Sr3Al2S6 in I4/mmm was studied in GGA-PBEsol (remark: without LO-TO splitting), where its highest zone-center phonon frequency equals 490 cm⁻¹.
V3In in Pm-3n (external pressure of 6 GPa) was studied in r²SCAN (remark: without LO-TO splitting), where its highest zone-center phonon frequency equals 263 cm⁻¹.
Y2CrN in R-3m (+3% biaxial strain in the (0001) plane, other dimensions held) was studied in SevenNet-l3i5 (machine-learned potential) (remark: without LO-TO splitting), where its highest zone-center phonon frequency equals 244 cm⁻¹.
Within r²SCAN, Y2SnTe4 in C2/m (remark: without LO-TO splitting) is found to have a highest zone-center phonon frequency of 177 cm⁻¹.
KLi2SbS4 in I-42m was studied in GGA-PBEsol (remark: without LO-TO splitting), where its highest zone-center phonon frequency equals 373 cm⁻¹.
ZnO (zinc monoxide) in F-43m (-1.2% [001] uniaxial strain) was studied in HSE (remark: without LO-TO splitting), where its highest zone-center phonon frequency equals 391 cm⁻¹. Experiment gives unstrained ZnO (P63mc) a highest zone-centre phonon of 551.7 cm⁻¹ (single crystal, 10 K, inelastic neutron scattering).
CsLiZnO2 in I-4m2 was studied in WC (remark: without LO-TO splitting), where its highest zone-center phonon frequency equals 523 cm⁻¹.
Within r²SCAN, Pt2Ag3 in Immm (remark: without LO-TO splitting) is found to have a highest zone-center phonon frequency of 170 cm⁻¹.
Zr5Li in P4/mmm was studied in r²SCAN (remark: without LO-TO splitting), where its highest zone-center phonon frequency equals 359 cm⁻¹.
Rb2AcYS4 in P2/m was studied in r²SCAN (remark: without LO-TO splitting), where its highest zone-center phonon frequency equals 265 cm⁻¹.
ZrCoNiZn in F-43m ([111] axis strained by +1%, remaining dimensions unchanged) was studied in HSE (remark: without LO-TO splitting), where its highest zone-center phonon frequency equals 230 cm⁻¹.
Within rVV10, Sn2Ge2Se3Te in Pm (remark: without LO-TO splitting) is found to have a highest zone-center phonon frequency of 192 cm⁻¹.
Within GGA-PBEsol, SrCa3Sn2O8 in Pm (remark: without LO-TO splitting) is found to have a highest zone-center phonon frequency of 594 cm⁻¹.
NbAgCu4 in F-43m was studied in HSE (remark: without LO-TO splitting), where its highest zone-center phonon frequency equals 342 cm⁻¹.
Within HSE, KCuO in I4/mmm (+1.5% biaxial strain parallel to (001)) (remark: without LO-TO splitting) is found to have a highest zone-center phonon frequency of 587 cm⁻¹.
In4Se3S2 in C2/m was studied in r²SCAN (remark: without LO-TO splitting), where its highest zone-center phonon frequency equals 257 cm⁻¹.
Rb2LiBi in Cmcm was studied in HSE (remark: without LO-TO splitting), where its highest zone-center phonon frequency equals 410 cm⁻¹.
ScZn3GaS6 in R3m was studied in GGA-PBEsol (remark: without LO-TO splitting), where its highest zone-center phonon frequency equals 400 cm⁻¹.
In3AlSbP3 in Pmm2 (at the lattice parameters of In3AlAsP3) was studied in GGA-PBEsol (remark: without LO-TO splitting), where its highest zone-center phonon frequency equals 428 cm⁻¹.
Cd3Zn2SeTe4 in I-4m2 was studied in r²SCAN (remark: without LO-TO splitting), where its highest zone-center phonon frequency equals 192 cm⁻¹.
Cs2K2Cd2Te3Se in C2 was studied in r²SCAN (remark: without LO-TO splitting), where its highest zone-center phonon frequency equals 228 cm⁻¹.
Within PET-OMat-S (machine-learned potential), BaP3 in C2/m (remark: without LO-TO splitting) is found to have a highest zone-center phonon frequency of 423 cm⁻¹.
Within r²SCAN+D3(BJ), ZrSn2S4Se2 in P3m1 (-3% [11-20] uniaxial strain) (remark: without LO-TO splitting) is found to have a highest zone-center phonon frequency of 359 cm⁻¹.
Within HSE12s, PtCu2Al in F-43m (remark: without LO-TO splitting) is found to have a highest zone-center phonon frequency of 276 cm⁻¹.
Within MACE-MPA-0+D3(BJ) (machine-learned potential), Pb2Zn3Se3Te2 in R3m (at the lattice parameters of Cd2Zn3Se3Te2) (remark: without LO-TO splitting) is found to have a highest zone-center phonon frequency of 239 cm⁻¹.
Within r²SCAN, Ca6PtAg in Amm2 (+0.75% [010] uniaxial strain) (remark: without LO-TO splitting) is found to have a highest zone-center phonon frequency of 197 cm⁻¹.
Within r²SCAN, Ga5AlAs4Sb2 in P3m1 (remark: without LO-TO splitting) is found to have a highest zone-center phonon frequency of 336 cm⁻¹.
Within PET-OMAD-S+D3(BJ) (machine-learned potential), SiCl3 in R-3 (external pressure of 2 GPa) (remark: without LO-TO splitting) is found to have a highest zone-center phonon frequency of 631 cm⁻¹.
Within r²SCAN, Y2TeH4 in R-3m (remark: without LO-TO splitting) is found to have a highest zone-center phonon frequency of 1133 cm⁻¹.
In4P3Bi in P-43m was studied in MACE-MPA-0 (machine-learned potential) (remark: without LO-TO splitting), where its highest zone-center phonon frequency equals 278 cm⁻¹.
Within PET-OMat-S (machine-learned potential), Lu3S2 in R-3m (remark: without LO-TO splitting) is found to have a highest zone-center phonon frequency of 286 cm⁻¹.
Within BEEF-vdW, L12 VIr3 (external pressure of 9 GPa) (remark: without LO-TO splitting) is found to have a highest zone-center phonon frequency of 188 cm⁻¹.